HSE06 run on Mn-Pd compound MnPd₇ (space group Fm3̄m) (remark: not the ground state) finished: net magnetic moment = 0.9 μB per atom
LDA run on CuGeF₆ (space group P1̄), -1.5% biaxial strain parallel to (001) finished: net magnetic moment = 0.1 μB per atom
r2SCAN run on SrVF₆ (strontium vanadium fluoride) (space group R3̄m) finished: net magnetic moment = 0.1 μB per atom
rev-vdW-DF2 run on CrCu₂ScN (chromium copper scandium nitride) (space group P4/mmm) (remark: doubtful: a reported test of magnetic order or of stability may not show what is said of it) finished: net magnetic moment = 0.2 μB per atom
LDA run on CoGe₂ (cobalt digermanide) (space group Fm3̄m), same cell size and shape as CoSi₂ finished: net magnetic moment = 0.0 μB per atom
optB88-vdW run on Ru-Co-Al compound RuCoAl (space group Cmcm), (001) in-plane biaxial strain of +1.6%, no out-of-plane cell relaxation finished: net magnetic moment = 0.7 μB per atom
LDA run on Mn₂Pb₂S₃Te (space group Pm) finished: net magnetic moment = 0.0 μB per atom
PBEsol run on Cr₄NiGaS₈ (chromium nickel gallium sulfide) (space group F4̄3m) finished: net magnetic moment = 0.8 μB per atom
WC run on CrGaV2O8 (space group C2/m) finished: net magnetic moment = 0.2 μB per atom
optB88-vdW run on Mn-Cu compound Mn₃Cu (space group Pm3̄m), same cell size and shape as Mn₃Pt finished: net magnetic moment = 0.5 μB per atom
SOGGA11 run on W-Mn-Pt compound WMn₂Pt (space group P4/mmm) finished: net magnetic moment = 0.4 μB per atom
HISS run on B2 ZnMn finished: net magnetic moment = 2.1 μB per atom
HSE06 run on TiAs (titanium monoarsenide) (space group P6̄m2) finished: net magnetic moment = 0.5 μB per atom
r2SCAN run on hexagonal Mn₃Ge (space group P6₃/mmc), uniaxial [0001] strain of -2.25%, laterally clamped finished: net magnetic moment = 2.5 μB per atom [experiment: unstrained Mn3Ge (D0_22, I4/mmm): saturation moment per atom 0.23 μB (298 K, composition Mn3.4Ge)]
HSE06+D3(BJ) run on PtNO₂F₆ (space group Cmmm) (remark: doubtful: it relaxed to a cell whose proportions differ from the given one's by over 8%) finished: net magnetic moment = 0.1 μB per atom
LDA run on Rb₂NiBr₅ (rubidium nickel bromide) (space group I4mm), same cell size and shape as Cs₂NiBr₅ finished: net magnetic moment = 0.1 μB per atom
PBEsol run on Mn4Zn3GaSi4 (space group Amm2) finished: net magnetic moment = 0.6 μB per atom
AM05 run on BaLaCoO₄ (barium lanthanum cobalt oxide) (space group I4mm) finished: net magnetic moment = 0.4 μB per atom
r2SCAN run on Nb-Ti-Mn compound NbTiMn₄ (space group F4̄3m), same cell size and shape as HfTiMn₄ (remark: doubtful) finished: net magnetic moment = 0.9 μB per atom
r2SCAN+SOC run on MnBi₂O₆ (manganese bismuth oxide) (space group P3̄1m) (remark: not the ground state) finished: net magnetic moment = 0.3 μB per atom
r2SCAN run on Ru-Ni compound RuNi₄ (space group R3̄m) (remark: doubtful) finished: net magnetic moment = 0.7 μB per atom
PBEsol run on Hf-Co-Au compound HfCo₂Au (space group P4/mmm) finished: net magnetic moment = 0.2 μB per atom
vdW-DF-C09 run on TaIrTiAl (space group F-43m) (remark: not the ground state) finished: net magnetic moment = 0.5 μB per atom
PBEsol run on TiRh2NiB (space group P4/mmm) finished: net magnetic moment = 0.1 μB per atom
HSE06 run on LiFeF₄ (lithium iron fluoride) (space group Cmmm), uniaxial [100] strain of -0.8% finished: net magnetic moment = 0.0 μB per atom
PBEsol run on CoGa₂Se₄ (cobalt gallium selenide) (space group I4̄2m), same cell size and shape as MnGa₂Se₄ finished: net magnetic moment = 0.0 μB per atom
PBEsol+SOC run on Co-Ni-Al compound Co₂NiAl (space group P4/mmm) finished: net magnetic moment = 0.7 μB per atom
r2SCAN run on MnFe₂ZnN (manganese iron zinc nitride) (space group P4/mmm), +1% biaxial strain parallel to (110) finished: net magnetic moment = 1.6 μB per atom
PBEsol run on NiCoTe₂O₂ (space group P4mm) finished: net magnetic moment = 0.1 μB per atom
r2SCAN run on Cu₂InMnSe₄ (copper indium manganese selenide) (space group I4̄2m) finished: net magnetic moment = 0.5 μB per atom
r2SCAN run on stannite-type copper manganese tin sulfide, +0.5% biaxial strain parallel to (110) finished: net magnetic moment = 0.6 μB per atom [experiment: unstrained Cu2MnSnS4 (I-42m): saturation moment per atom 0.5875 μB (in a saturating field, 1.4 K, vibrating-sample magnetometry)]
PBEsol+SOC run on B2 iron monoaluminide finished: net magnetic moment = 0.3 μB per atom